Cr3 Ru1 (space group Immm) | r2SCAN | heat of formation 0.29 eV atom⁻¹
K1 La1 O6 Ti2 (space group C2/m), -2% uniaxial deformation along [010] | HSE06 | theoretical band gap 5.06 eV
Au1 Mg2 N1 (space group R3m) | PET-OMAD-S (machine-learned potential) (remark: without LO-TO splitting) | highest optical phonon frequency at Γ 515 cm^-1
Be2 Cd1 Hg1 Te4 (space group I-4) | r2SCAN0 | average volume per atom 27.8 Å3/atom
B2 N1 P1 (space group I-42d) | vdW-DF-cx | hole eff. mass (directional harmonic avg.) 0.972 m0
K1 O1 Tl1 (space group R-3m) | HSE06+D3 | theoretical band gap 1.83 eV
Ba1 Li1 Na1 O4 Sn1 (space group I-4) | HSE06 (remark: doubtful: it includes the strain energy of another functional's geometry) | ΔE_mix vs. I-42m Li2BaSnO4 and I-42m Na2BaSnO4 -12.30 meV/atom
Rb2NaLiSe2 (space group P-4m2) | PET-MAD-S 1.6 (machine-learned potential) | average volume per atom 28.9 Å3/atom
Cd1 S1 Se5 Zn5 (space group Cm) | PBEsol | effective mass of electrons 0.10 m0
Ca1 Mg5 P4 (space group P-3m1) | r2SCAN+SOC | effective mass of electrons 0.46 m0
α-Li2O, +1.6% uniaxial deformation along [110] | PBE0 | theoretical minimum vertical band gap 7.781 eV
N1 Sc1 Ti1 (space group P3m1), fixed ScZrN cell | PBEsol+DMFT | maximum long-time d-shell magnetic moment in the paramagnetic phase 0.146 μB | largest instantaneous d-electron local moment 1.515 μB | mass enhancement m*/m 1.123
Sc4SiSe3 (space group I4/mmm), -2% uniaxial strain along [100] | HSE06 | average volume per atom 19.9 Å3/atom
C1 Ge3 Pb1 Si3 (space group Amm2) | HSE06 (remark: without LO-TO splitting) | highest optical phonon frequency at Γ 639 cm^-1
chalcopyrite CuBSe2, +1.5% uniaxial deformation along [110] | r2SCAN | mean lateral strain ε_lat -0.393 %
Au3 B1 Ca1 (space group P4mm) | r2SCAN | mean density of states in a window of roughly ±0.2 eV centred on EF 0.238 states/eV per atom
Pb5SSe2Te2 (space group R-3m) | PBEsol | heat of formation -0.47 eV atom⁻¹
Cd4 Hg1 Te6 Zn1 (space group P3m1) | r2SCAN | theoretical minimum vertical band gap 0.684 eV
RuAl2 (space group I4/mmm), -0.75% uniaxial strain along [110] | MACE-MPA-0 (machine-learned potential) | average volume per atom 13.7 Å3/atom
Ga3Al2AsSb4 (space group Imm2), -1.5% uniaxial strain along [010] | r2SCAN | average volume per atom 27.5 Å3/atom
Hf1 Ni2 Ti1 W2 (space group Imm2) | r2SCAN | a-axis length 4.991 Å | cell length b 4.998 Å | c-axis lattice parameter 7.383 Å | density ρ 12.83 g/cm^3 | mean NN distance 2.613 Å
Hf1 S2 Te2 V1 (space group P-6m2) | r2SCAN+rVV10 | heat of formation -1.02 eV atom⁻¹
tetrataenite (NiFe), under biaxial strain of +0.5% in the (110) plane | r2SCAN | average volume per atom 11.2 Å3/atom; vs experiment: unstrained NiFe (P4/mmm): volume = 11.49 Å³/atom (diffraction)
Br1 I7 O2 W2 (space group P1) | BEEF-vdW | average volume per atom 35.3 Å3/atom